Computed values

Within DFT (r2SCAN), the (001) surface of ZrAs (space group I41md) is found to have a surface energy per unit area of 1.67 J/m².
In experiments on SiAs2 (Pa-3), the volume is 18.21 Å³/atom (diffraction). orthorhombic silicon diarsenide was studied in r2SCAN+D4, where its volume equals 23.4 A^3/atom.
Within DFT (PBEsol), La3Te4 (space group I-43d) is found to have a net spin moment of 0.00 μB per atom.
Zr4BN2 (space group Cmmm) was studied in DFT (r2SCAN), where its ΔEf equals -1.37 eV per atom.
A (01-12) slab of Nd₂Co₁₃Ru₄ (space group #160) was studied in DFT (r2SCAN), where its surface energy per unit area equals 2.08 J/m².
Within r2SCAN+rVV10, Sc₄AlN₃ (space group #194) is found to have a volume of 13.7 A^3/atom.
Within the study of a defect in DD-RSH-CAM (with r2SCAN's lattice and size correction), interstitial Zn in B4C (space group Cm) is found to have a defect acceptor level above the VBM (DD-RSH-CAM) of 3.54 eV.
Within r2SCAN+rVV10, CaCu₄Al₈ (space group #139) is found to have an incompressibility of 107 GPa.